DFT results

When TaC (phase not stated) is measured, the mean surface energy is 1.29 J/m² (1373 K). The (100) surface of rock-salt TaC (space group Fm-3m) was studied in r2SCAN, where its surface energy equals 1.7 J m⁻².

KCuZrTe3 (space group Cmcm) was studied in HSE06, where its calculated density equals 5.31 g/cm^3 and its decomposition energy ΔE_d (compound minus competing phases) equals -36 meV/atom.

ZrTaS₃ (space group P6₃22) was studied in r2SCAN, where its calculated density equals 6.25 g/cm^3 and its cohesive energy per atom equals 6.06 eV/atom.

Within PBE, Fe₅Ga₃O₁₂ (space group P1) is found to have a net magnetic moment μ of 0.0 Bohr magnetons per atom.

Within r2SCAN, CrO (space group I4/mmm) is found to have a calculated density of 5.53 g/cm^3, a decomposition energy ΔE_d (compound minus competing phases) of 376 meV/atom, a cohesive energy per atom of 4.82 eV/atom and a density of states at the Fermi level of 0.41 per eV per atom.

CsAu3Se2 (space group P-3m1) was studied in PBEsol, where its computed minimum vertical gap between the valence and conduction bands equals 1.84 eV.

Within r2SCAN, Ti₄Co₃Ni₉ (space group P6₃/mmc) is found to have a computed band-gap energy of 0.0 eV.

Experiment gives Sr2Co2O5 (Ima2) an ordered moment of 3.12 μB (for Co, give or take 0.13, the larger of two, on the octahedral site, at 10 K, by neutron diffraction, on a powder). Within r2SCAN, Sr₂Co₂O₅ (space group Ima2) (remark: the magnetic order is undecided) is found to have a maximum atomic magnetic moment μ_max of 2.67 Bohr magnetons, a μ_0M_s of 0.09 T, a modulus of the electron spin polarization P(E_F) of 56 % and a ferromagnetic stabilization energy relative to the lowest competing magnetic order of -71 meV per magnetic atom.